Crystal	Symmetry	Case	Theory	Remark	Result	measured
MgHg₂	I4/mmm, #139	compare: mixture	PBEsol against the same mixture	-	ΔE vs. competing-phase mixture (PBEsol) -16 meV atom⁻¹	-
Ac₂NiFeO₆	I4/m, #87	-	r2SCAN+U	-	largest site-resolved magnetic moment 3.73 Bohr magnetons; magnetization 0.57 T; abs((N_↑ − N_↓)/(N_↑ + N_↓)) at E_F 100 %; ferromagnetic stabilization energy relative to the lowest competing magnetic order 33 meV per magnetic atom	-
Ti₅Sb₃Se	P6₃/mcm, #193	-	PBEsol	-	E_f -0.68 eV/atom	-
BiCu₂F₇	C2/c, #15	-	r²SCAN	-	E_f -2.07 eV/atom	-
KVWCl₆	P1, #1	-	r2SCAN+U+rVV10	-	crystallographic density D_x 3.30 g/cm^3; energy relative to competing phases 32 meV atom⁻¹	-
GdNiAs	P6₃/mmc, #194	-	r²SCAN	-	crystallographic density D_x 8.67 g/cm^3; energy relative to competing phases 27 meV atom⁻¹; atomization energy per atom 4.99 eV/atom; DOS at E_F 0.35 per eV per atom	-
Ta₄CoSi	P4/mcc, #124	-	r²SCAN	-	crystallographic density D_x 14.22 g/cm^3; atomization energy per atom 7.28 eV/atom; DOS at E_F 0.71 per eV per atom	-
sodium tetrathiotantalate (Na₃TaS₄)	P4̄3n, #218	-	HSE06	-	theoretical band gap 3.46 eV	-
Li₄SmTl₅	P4/m, #83	-	r²SCAN	-	average volume per atom 22.4 Å³/atom	-
Ac₂MgSb₄	I4̄m2, #119	-	r2SCAN+rVV10	-	net magnetization 0.00 μ_B/atom	-
double perovskite Ba₂ZnUO₆	-	-	r²SCAN	-	modulus of elasticity in shear 50 GPa; Young's modulus 133 GPa	-
TiAuIn	P-62m	-	r²SCAN	the magnetic order is undecided	largest site-resolved magnetic moment 1.01 Bohr magnetons; magnetization 0.25 T; abs((N_↑ − N_↓)/(N_↑ + N_↓)) at E_F 77 %; ferromagnetic stabilization energy relative to the lowest competing magnetic order 3 meV per magnetic atom	-
TlInTeSe	Fmmm, #69	-	HSE06	-	theoretical band gap 0.89 eV	-
Sr₂ScRuO₆	I4/m, #87	-	r²SCAN	-	crystallographic density D_x 5.47 g/cm^3; atomization energy per atom 5.87 eV/atom	-
LiBa2Ca2N3	P3m1	-	rev-vdW-DF2	-	crystallographic density D_x 3.99 g/cm^3; DOS at E_F 0.564 per eV per atom	-
Na₂LiVO₄	Pc, #7	-	PBE	-	E_f -2.25 eV/atom	-
KPt₂Zn₂	I4/mmm, #139	-	r²SCAN	-	bulk modulus 86 GPa	-
RaPtF₆	R3̄m, #166	-	r2SCAN+rVV10	-	net magnetization 0.00 μ_B/atom	-
Fe₂VO₅	Cmc2₁, #36	-	r2SCAN+U	-	maximum spin polarization of the current over all directions 0.0 %; max. AM spin splitting 0.00 eV; average altermagnetic (AM) splitting of opposite-spin bands 0.000 eV; energy of the lowest non-altermagnetic order relative to the lowest altermagnetic order -58.5 meV per magnetic atom	-
Ta₃WC₃	P4/mmm, #123	-	r²SCAN	-	crystallographic density D_x 15.11 g/cm^3; energy relative to competing phases 85 meV atom⁻¹; atomization energy per atom 8.32 eV/atom; DOS at E_F 0.34 per eV per atom	-
Cu3Au-type HfRh₃	-	-	r²SCAN	-	average volume per atom 15.0 Å³/atom	volume = 14.96 Å³/atom (diffraction)
VIr₂Be	Fm3̄m, #225	-	r²SCAN	-	crystallographic density D_x 14.75 g/cm^3; atomization energy per atom 6.23 eV/atom; DOS at E_F 0.78 per eV per atom	-
TlOCl	R-3m	-	rev-vdW-DF2	-	theoretical smallest direct bandgap minus fundamental bandgap of an isolated layer 0.10 eV; monolayer ionization potential 8.11 eV; ΔE_vac across an isolated layer 0.00 eV; theoretical E_g(monolayer) − E_g(bulk) 0.41 eV; areal magnetization of an isolated monolayer 0 μB per nm²	-
Ba2NH	P-3m1	-	r2SCAN+rVV10	-	average volume per atom 22.5 Å³/atom	Ba2NH (R-3m): volume = 23.97 Å³/atom (293 K, diffraction)
CaRe₂O₆	Pmc2₁, #26	-	r²SCAN	-	E_f -2.09 eV/atom	-
MgIn₂Te₂I₂	P3m1, #156	-	HSE06	-	theoretical band gap 2.06 eV	-
K₂YGaTe₄	I4̄, #82	-	HSE06	-	theoretical band gap 2.08 eV	-
LiBaI₃	P2₁/m, #11	-	r²SCAN	-	E_f -1.78 eV/atom	-
ScFe₂Ge₂	Pbcm, #57	-	r²SCAN	-	E_f -0.37 eV/atom	-
WMoO₆	P2₁/c, #14	-	r²SCAN	-	theoretical band gap 1.96 eV	-
MnCrF₄	I4/mcm, #140	-	r2SCAN+rVV10	-	theoretical band gap 1.86 eV	-
NaCrF₆	R3̄, #148	-	r2SCAN+U	-	average volume per atom 13.6 Å³/atom	-